First-principles data

Calculations on InNaO in P4/mmm with GGA-PBEsol yield an average volume per atom of 17 Å3/atom. Calculations on Mo3C2P in R32 (+2% biaxial strain in the (0001) plane) with PET-OMat-S (machine-learned potential) yield an average volume per atom of 12 Å3/atom. Calculations on Rh in Fm-3m with SevenNet-0 (machine-learned potential) yield an average volume per atom of 14 Å3/atom. In experiments on it, the volume is 13.75 Å³/atom (diffraction). Calculations on PbBiSbTe4 in I-4m2 with GGA-PBEsol yield an average volume per atom of 34 Å3/atom. Calculations on LuBi2O4Cl in P4/mmm (-0.5% biaxial strain in the (001) plane) with GGA-PBE yield an average volume per atom of 17 Å3/atom. Experimentally, unstrained LuBi2O4Cl (P4/mmm) has a volume of 16.18 Å³/atom (diffraction). With GGA-PBEsol, we obtain for Ni4AgAuSn2 in R3m an average volume per atom of 14 Å3/atom. Calculations on SnO2 in P42/nmc with SevenNet-0 (machine-learned potential) yield an average volume per atom of 12 Å3/atom. When SnO2 (P42/mnm) is measured, the volume is 11.97 Å³/atom (diffraction). Calculations on bcc Mo with r2SCAN+SOC yield an average volume per atom of 16 Å3/atom. Experimentally, Mo (Im-3m) has a volume of 15.58 Å³/atom (diffraction). With r²SCAN, we obtain for YIr5 in P6/mmm an average volume per atom of 17 Å3/atom. With DFT-LDA, we obtain for In3Sn2 in Fmmm an average volume per atom of 26 Å3/atom. With r²SCAN, we obtain for A15 Mo3Ga (-1.5% uniaxial strain along [001]) an average volume per atom of 15 Å3/atom. As measured, unstrained Mo3Ga (Pm-3n) has a volume of 15.05 Å³/atom (45 K, diffraction). With GGA-PBEsol, we obtain for CeB6 in Pm-3m an average volume per atom of 10 Å3/atom. As measured, it has a volume of 10.11 Å³/atom (100 K, diffraction). With r²SCAN, we obtain for Ga3N2As in P3m1 (+1% biaxial strain in the (0001) plane) an average volume per atom of 15 Å3/atom. With GGA-PBE, we obtain for InBAsP in Pmm2 an average volume per atom of 19 Å3/atom. With MACE-MPA-0 (machine-learned potential), we obtain for ordered Ga1.5Al0.5O3 in Cm an average volume per atom of 11 Å3/atom. With GGA-PBEsol, we obtain for ScZrRu3Ni3 in P-4m2 (-0.8% uniaxial strain along [110]) an average volume per atom of 14 Å3/atom.